| formula | space group | method | remark | formation energy from the elements [eV atom⁻¹] | experiment |
|---|---|---|---|---|---|
| AlGa4CuTe8 | P-42m | DFT (PBEsol) | - | -0.28 | - |
| Tl2Li2NaBr5 | Cm | r2SCAN meta-GGA | - | -1.51 | - |
| Ti3V3C2N4 | P3m1 | optPBE-vdW | - | -1.26 | - |
| GaGe2Sb | I-42d | HSE06 hybrid DFT | - | -0.01 | - |
| chalcopyrite AlCuTe2 | - | PET-MAD-S 1.6 (machine-learned potential) | - | -0.43 | - |
| Ga2Ru | Fddd | r2SCAN meta-GGA | - | -0.44 | formation enthalpy = -123 kJ/mol (powder, high-temperature direct synthesis calorimetry) |
| AlInBa | I4/mmm | optB88-vdW | - | -0.31 | - |
| Ba2Mg2AlGa5 | C222 | HSE06 hybrid DFT | - | -0.41 | - |
| Cu4YMg | F-43m | rSCAN | - | -0.23 | - |
| Mg2LaBa | P4/mmm | HSE06 hybrid DFT | - | -0.06 | - |
| Ba5Sb4 | Cmce | r2SCAN meta-GGA | - | -1.31 | - |
| HgS | P4_2/mnm | r2SCAN meta-GGA | doubtful | -0.16 | HgS (P3121): formation enthalpy = -58.2 kJ/mol (298 K, red form) |
| HgCdMg2Te4 | Pm | HSE06 hybrid DFT | - | -0.67 | - |
| GaPd2Mg | P6_3/mmc | MACE-MPA-0 (machine-learned potential) | - | -0.65 | - |
| PbSn2SSeTe | I4mm | GAM | - | -0.30 | - |
| HfTi3C2N2 | Cmmm | r²SCAN+SOC | - | -1.50 | - |
| In2CuAgTe4 | I-42m | r²SCAN+D3(BJ) | - | -0.33 | - |
| Ga4CaO7 | C2/c | SevenNet-0 (machine-learned potential) | - | -2.13 | - |
| Tl2SnSTe2 | P3m1 | r2SCAN meta-GGA | - | -0.27 | - |
| Ga2VNb3C2 | P3m1 | r2SCAN meta-GGA | - | -0.61 | - |
| Ta2Ti4CN2 | C2 | r²SCAN+SOC | - | -1.11 | - |
| ZnNaAsO4 | I-4 | DFT-LDA | doubtful: it relaxed to a cell whose proportions differ from the given one's by over 8% | -1.64 | - |
| Ga2Al2LuN5 | R3m | r2SCAN meta-GGA | - | -1.14 | - |
| ZrV3S5Te3 | P3m1 | rVV10 | - | -0.83 | - |